Simulation summary

According to DFT-PBEsol, PbFCl-type LaSF has a shear modulus (Hill average) of 47.87 GPa, a Young's modulus (Hill average) of 124.2 GPa, an elastic constant C11 of 165.3 GPa, an elastic constant C12 of 70.19 GPa and an elastic constant C13 of 75.56 GPa. In the lab, LaFeO3 (Pnma) shows a volume of 12.11 Å³/atom (diffraction). At the DFT-r2SCAN level, cubic perovskite LaFeO₃ shows a volume of 12 Å³/atom. According to Tersoff (force field), GeSi₅ [P3m1] has a volume of 20 Å³/atom. At the PET-OMat-S (machine-learned potential) level, Co₆ZnGaGe₄ [P6/mmm] shows a volume of 14 Å³/atom.